Calculations on rutile ruthenia (uniaxial strain ε = +0.5% along [001]) with GFN1-xTB (tight binding) yield a volume of 11 Å³/atom. In experiments on unstrained RuO2 (P42/mnm), the volume is 10.46 Å³/atom (diffraction).

With rSCAN, we obtain for ZnCd3O4 [Pm-3m] (remark: doubtful) a density of states within about 0.4 eV of the Fermi level of 0.022 states/eV per atom.

With B3LYP, we obtain for stannite CZGeSe a calculated smallest direct gap of 0.939 eV. In the lab, Cu2ZnGeSe4 (I-4) shows a band gap of 1.38 eV (powder, diffuse reflectance).

Calculations on ZrMoNb2N4 [P-6m2] with DFT (PBEsol) yield a density of states within about 0.2 eV of the Fermi level of 0.382 states/eV per atom, a shear modulus (Hill average) of 168.9 GPa, a Young's modulus (Hill average) of 431.6 GPa, an elastic constant C11 of 572.4 GPa, an elastic constant C12 of 201.9 GPa and an elastic constant C13 of 188.0 GPa.

With DFT (PBEsol), we obtain for AgNCO [R3m, rhombohedral] a volume of 15 Å³/atom.

With PBEsol on HSE06 bands + spin-orbit coupling, we obtain for zinc-blende SiGe [F-43m] (-0.5% biaxial strain in the (001) plane) an electron mobility at 300 K (mean over directions) of 1074 cm²/(V s), an electron mobility at 300 K (in the strained plane, on average) of 863.3 cm²/(V s), an electron mobility at 300 K (normal to the strained plane) of 1496 cm²/(V s), a hole mobility at 300 K (mean over directions) of 1888 cm²/(V s), a hole mobility at 300 K (in the strained plane, on average) of 2000 cm²/(V s) and a hole mobility at 300 K (normal to the strained plane) of 1663 cm²/(V s).

Calculations on YCo3B2 [P6/mmm, hexagonal] with DFT (PBEsol) yield an elastic constant C33 of 325.2 GPa, an elastic constant C44 of 142.4 GPa, a Poisson's ratio (Hill average) of 0.255, a longitudinal speed of sound in a polycrystal of 7.285 km/s, a transverse speed of sound in a polycrystal of 4.178 km/s and an elastic Debye temperature of 630.7 K. Measurements on YCo3B2 (P6/mmm) find a Debye temperature of 573 K (calorimetric, specific heat).

With DFT (PBEsol), we obtain for W2PdB2 [Immm] (remark: without LO-TO splitting) a highest zone-center phonon frequency of 802 cm-1.

Calculations on InOF (indium oxide fluoride) [R-3m, rhombohedral] with DFT (PBEsol) yield a bulk modulus of 161 GPa.

Calculations on zinc-blende beryllium telluride with TASK yield a calculated smallest direct gap of 4.713 eV. In experiments on it, the smallest direct gap is 4.1 eV (zinc blende, 300 K, optical reflection).

With DFT (PBEsol), we obtain for Na4H3Cl [Pm-3m, cubic] a volume of 17 Å³/atom.

With DFT (r2SCAN), we obtain for MoAg2 [Immm, orthorhombic] (in the MoPt2 lattice) a net magnetic moment of 0.3 μB/atom.

Calculations on PtCu2Al [Fm-3m, cubic] with MACE-MPA-0 (machine-learned potential) yield a formation energy of -0.4 eV/atom.

With DFT (PBEsol), we obtain for PbCdSe2 [R-3m] (remark: doubtful: the gap is so narrow that the bands may be inverted) a mean electron effective mass of 0.19 m_e.

With DFT (r2SCAN), we obtain for Ta2Mo2CN [I-4m2, tetragonal] a density of states within about 0.2 eV of the Fermi level of 0.431 states/eV per atom, a shear modulus (Hill average) of 155.2 GPa, a Young's modulus (Hill average) of 393.7 GPa, an elastic constant C11 of 561.8 GPa, an elastic constant C12 of 122.9 GPa and an elastic constant C13 of 183.8 GPa.

Calculations on cubic rhenium(VI) oxide with DFT (PBEsol) yield a mean Fermi velocity of 8.795 10⁵ m/s, a Drude plasma energy (mean over directions) of 5.811 eV and a resistivity times mean free path, ρλ (mean over directions) of 13.03 10⁻¹⁶ Ω m². As measured, it has a plasma energy of 5.5 eV.

Calculations on L12 TiIr3 [Pm-3m, cubic] with DFT (PBEsol) yield a lattice constant a of 3.834 Å, a density of 18.39 g/cm³ and a mean distance to the nearest neighbour of 2.711 Å. As measured, it has a = 3.85 Å (AuCu3 type).

With DFT (PBEsol), we obtain for ordered InP0.5As0.5 [R-3m, rhombohedral] an elastic constant C13 of 62.46 GPa, an elastic constant C33 of 107.2 GPa, an elastic constant C44 of 45.84 GPa, a Drude plasma energy (mean over directions) of 6.703 eV, a Drude plasma energy (in the basal plane) of 6.652 eV and a Drude plasma energy (along c) of 6.805 eV.

Calculations on W2NbC3 [P-6m2] with DFT (PBE) yield a formation energy of -0.2 eV/atom.

With DFT (PBEsol), we obtain for AuCu2 [Fd-3m, cubic] (remark: without LO-TO splitting) a highest zone-center phonon frequency of 347 cm-1.

With MACE-MPA-0 (machine-learned potential), we obtain for HfZrV2N4 [P4/mmm] a lowest optical phonon at the zone centre (negative if imaginary) of 85.59 cm⁻¹.

Calculations on CoRuAl2 [P4/mmm] (1 + 1 superlattice) with DFT (PBEsol) yield a volume of 12 Å³/atom.

Calculations on Ca3Sb2 (tricalcium diantimonide) [P-3m1, trigonal] with DFT (PBEsol) yield a density of 3.776 g/cm³, a mean distance to the nearest neighbour of 3.148 Å, a lattice constant a of 5.228 Å, a lattice constant c of 6.757 Å and a mean distance from the Ca site to its first shell of neighbours of 3.348 Å.

With PET-OMAD-S (machine-learned potential), we obtain for Li2CN2 (dilithium cyanamide) [I4/mmm, tetragonal] (uniaxial strain ε = -1% along [001]) an energy relative to the unstrained cell of 0.343 meV/atom and a uniaxial stress, positive in tension of -0.927 GPa.

Calculations on ZrWAlC [P6_3mc, hexagonal] (in the NbWAlC lattice) with DFT (PBEsol) yield a resistivity from phonons at 300 K (in the basal plane) of 20.74 μΩ cm, a resistivity from phonons at 300 K (along c) of 104.5 μΩ cm, an electron-phonon coupling constant λ of 0.429 and an electrons' mean free path at 300 K of 6.540 nm.

Calculations on GaCu2 [I4/mmm, tetragonal] with DFT (r2SCAN) yield a volume of 13 Å³/atom.

With DFT (PBEsol), we obtain for LiTlO2 [I4_1/amd, tetragonal] (in the LiScO2 lattice) a density of states within about 0.2 eV of the Fermi level of 0.058 states/eV per atom.

With DFT (r2SCAN), we obtain for vacancy-ordered double perovskite rubidium hexachlorostannate(IV) a calculated band gap of 3.1 eV. When it is measured, the optical gap is 4.42 eV (powder, diffuse reflectance).

Calculations on ZrWC [P3m1, trigonal] with PET-OMat-S (machine-learned potential) yield a bulk modulus of 203 GPa.

Calculations on HfTi2CN2 [P-3m1, trigonal] with PW91 yield a formation energy of -1.5 eV/atom.

Calculations on BaTiF6 (barium fluorotitanate) [R-3m, rhombohedral] with DFT (PBEsol) yield an elastic constant C33 of 115.2 GPa, an elastic constant C44 of 18.38 GPa, a Poisson's ratio (Hill average) of 0.308, a longitudinal speed of sound in a polycrystal of 4.556 km/s, a transverse speed of sound in a polycrystal of 2.402 km/s and an elastic Debye temperature of 331.2 K.

Calculations on Na4I3F [Pm-3m, cubic] with HSE06@PBE yield a calculated band gap of 5.0 eV.